Calculated properties

Task: estimate the r²SCAN+rVV10 result for Be6Te4I3Br (I-42d).
Answer: atomic volume 25.4 A^3/atom

Q: What does r²SCAN+rVV10 give for AuMoTa2 (#225)?
A: The atomic volume is 17.0 A^3/atom.

Task: estimate the r²SCAN+rVV10 result for Ba2CsBr3Cl2 (#14).
Answer: atomic volume 34.7 A^3/atom

Q: What does r²SCAN give for PbY3B (#221)?
A: The atomic volume is 25.6 A^3/atom.

Q: What does r²SCAN+D4 give for CuXeI (#14)?
A: The atomic volume is 37.1 A^3/atom.

Task: estimate the r²SCAN result for Hf2PbBaO6 (#38).
Answer: atomic volume 14.4 A^3/atom

Task: estimate the optB86b-vdW result for Te2SeI2 (#166).
Answer: atomic volume 33.6 A^3/atom

Q: What does r²SCAN+rVV10 give for Ce3Ni2B2N3 (I4/mmm)?
A: The atomic volume is 12.8 A^3/atom.
Experimentally, it has a volume of 13.01 Å³/atom (diffraction).

Task: estimate the r²SCAN result for Rh4Co2AsP2 (#107).
Answer: atomic volume 13.5 A^3/atom

Task: estimate the r²SCAN result for Zr6Pd11 (C2/m).
Answer: atomic volume 17.4 A^3/atom

Task: estimate the r²SCAN result for zinc thioaluminate (#25).
Answer: atomic volume 21.0 A^3/atom
When ZnAl2S4 (Fd-3m) is measured, the volume is 17.88 Å³/atom (diffraction).

Task: estimate the GGA-PBE result for RhCe (#221).
Answer: atomic volume 21.2 A^3/atom

Task: estimate the r²SCAN result for Fe2USi2 (#139) (no spin).
Answer: atomic volume 14.2 A^3/atom

Q: What does r²SCAN+rVV10 give for half-Heusler yttrium palladium bismuthide (#216)?
A: The atomic volume is 24.6 A^3/atom.

Q: What does HSE06+D3 give for ordered BeTe0.5Se0.5 (#115)?
A: The atomic volume is 18.8 A^3/atom.

Q: What does r²SCAN+D4 give for copper aluminum ditelluride (#111)?
A: The atomic volume is 26.6 A^3/atom.

Q: What does r²SCAN+rVV10 give for GaBe4SbTe4 (#44)?
A: The atomic volume is 23.6 A^3/atom.

Q: What does r²SCAN+rVV10 give for HfCu2I6 (#5)?
A: The atomic volume is 32.8 A^3/atom.

Q: What does r²SCAN give for chalcopyrite CuBSe2 (I-42d)?
A: The atomic volume is 16.9 A^3/atom.

Task: estimate the HSE06+D3 result for mercury(I) sulfate (#13).
Answer: atomic volume 16.8 A^3/atom
In the lab, it shows a volume of 16.59 Å³/atom (295 K, diffraction).

Task: estimate the r²SCAN result for GaRhSc2 (#225).
Answer: atomic volume 17.7 A^3/atom

Task: estimate the r²SCAN result for SrMgNi4 (F-43m).
Answer: atomic volume 14.8 A^3/atom

Q: What does r²SCAN give for AcRhSb (Pnma)?
A: The atomic volume is 25.2 A^3/atom.

Q: What does r²SCAN+rVV10 give for Be2BaO3 (#146)?
A: The atomic volume is 12.2 A^3/atom.